DFT results

compound	symmetry	case	method	result	lab value
Cu4TlTe4	C2/m, #12	-	r2SCAN+rVV10	average volume per atom 25.7 Å³ per atom	-
ordered Hf0.5Zr0.5F4	P-4, #81	-	r2SCAN	average volume per atom 10.9 Å³ per atom	-
orthorhombic platinum monogermanide	-	-	r2SCAN	E_f -0.47 eV/atom	formation enthalpy = -91 kJ/mol (by direct synthesis calorimetry)
Li4NaN	R-3m, #166	-	r2SCAN	net magnetization 0.00 μ_B/atom	-
SnLa2S4	I-42d, #122	-	r2SCAN+rVV10	ρ 5.24 g/cm^3; energy relative to competing phases 48 meV atom⁻¹; cohesive energy Ec 5.38 eV/atom	-
Ca2CdUO6	P21/c	-	r2SCAN	average volume per atom 13.9 Å³ per atom	-
Cr2YSe4	C2/m, #12	-	HSE06	average volume per atom 23.5 Å³ per atom	-
BaIr2P2	I4/mmm	compare: structure	RPBE against the same structure	relative energy ΔE_RPBE with respect to the trial's reported lower-energy structure 30 meV atom⁻¹	-